Calculated properties

- SrBiBS4 (space group C2/m): HSE06 calculated direct gap Eg,dir 2.684 eV
- L12 MnNi3 (space group Pm-3m, No. 221), ε_biax = +1.6% in the (001) plane, all other strains zero: PBEsol net magnetization 1.18 Bohr magnetons per atom [observed: unstrained MnNi3 (Cu3Au type (L1_2), Pm-3m): saturation moment per atom = 1.02 μB]
- Ba2ZrSnO6 (space group Fm-3m): HSE06 (remark: doubtful: the cell and its end members may not have kept one structure) mixing enthalpy with respect to Pm-3m BaSnO3 and Pm-3m BaZrO3 -23.70 meV/atom
- Rb4SnP2 (space group R-3m, No. 166): HSE06 volume per atom 41.9 Å3/atom
- Bi3AsSe6 (space group R3m): AK13 calculated VBM–CBM gap 0.71 eV
- VGaCo2 (space group P4/mmm, No. 123): LAK (remark: doubtful: it includes the strain energy of another functional's geometry) E_f -0.12 eV/atom [observed: VGaCo2 (Fm-3m): formation enthalpy = -113 kJ/mol (at 298 K, by direct synthesis calorimetry)]
- RbLiCdS2 (space group I-4m2, No. 119): PET-OMat-S (machine-learned potential) volume per atom 25.1 Å3/atom
- MnGa2S4 (space group P-3m1, No. 164): HSE06 (remark: not the ground state; doubtful) calculated VBM–CBM gap 0.96 eV [observed: MnGa2S4 (I-4): band gap = 3.47 eV (single crystal, in the basal plane, spectroscopic ellipsometry)]